- beryllium iodide (Pna21): r2SCAN bulk modulus 13 GPa
- CsGaP2 (P21/c): strained cells' levels (r²SCAN, without spin-orbit coupling) DP constant for holes 1.6 eV
- BaHf(BO3)2 (R-3): r2SCAN V/N 13 Å^3/atom [expt.: BaHf(BO3)2 (R3c): volume 13.00 Å³/atom (295 K, diffraction)]
- KTlIn2TeSe3 (C2/c): HSE06 computed direct gap E_g^dir 2.46 eV
- Zr10Rh9CuSn2Bi8 (P-4), temperature: 900, bands: hse06, carriers: electrons, doping: 19: AMSET without the carriers' screening of phonons (r²SCAN's bands fitted to HSE06's, with spin-orbit coupling) AMSET-predicted Seebeck coefficient α at 900 K for 10¹⁹ cm⁻³ electron doping -481 uV/K, AMSET-calculated power factor (PF) at 900 K, maximised over electron concentration 16.8 μW/(cm K²), n-type PF_max at 900 K (AMSET, best axis) 36.6 μW/(cm K²), thermoelectric power factor (PF) anisotropy ratio, best/worst axis, with electron doping optimised for the best axis (AMSET, T = 900 K) 5.2, zT_max (n-type, 900 K, assumed κ_lat) 1.00
- Ir2HfGa (I4/mmm): PBEsol ΔH_f -0.8 eV atom⁻¹
- ScZrN2 (P-3m1): linear response in r²SCAN total EPC strength 0.63
- Be12Si8BAsO24 (P-43m): r2SCAN magnetization M 0.0 μ_B/atom
- Sc4GeS3 (Pmmm): r2SCAN mass density 3.89 g/cm³, energy above the lowest-energy combination of other phases 14 meV/atom, DOS at E_F 0.37 per eV per atom
- ZrMo4O14 (P-1): rev-vdW-DF2 V/N 15 Å^3/atom
- LuCuO3 (Pnma): perturbation theory (r²SCAN+U) electronic contribution to the dielectric constant as entered in AMSET 8.7
- TaRe3C2 (P-6m2): r²SCAN, from the Fermi surface average plasma frequency 3.80 eV
- TmCuMgS3 (R3m), temperature: 300: Boltzmann equation in r²SCAN+rVV10 average κ_lat (r2SCAN+vdW, 300 K) 4.8 W/(m K), lowest principal lattice thermal conductivity at 300 K from the phonon Boltzmann equation with r2SCAN force constants 3.48 W/(m K), lattice thermal conductivity anisotropy ratio κ_max/κ_min at 300 K (BTE, r2SCAN) 1.58, average frequency-normalised phonon linewidth at 300 K (Boltzmann transport, r2SCAN) 2.58 %, off-diagonal share of the lattice thermal conductivity at 300 K from r2SCAN Boltzmann transport 3.21 %
- Ti3B2N2 (R-3m), (10-17) surface: r2SCAN WF 3.5 eV
- triiron aluminide (I4/mmm): r2SCAN modulus of rigidity 45 GPa, Young's modulus 124 GPa [expt.: Fe3Al (D03, Fm-3m): Young's modulus 141 GPa (298 K)]
- CsGaSe2 (C2/c): HSE06 computed VBM–CBM gap 3.5 eV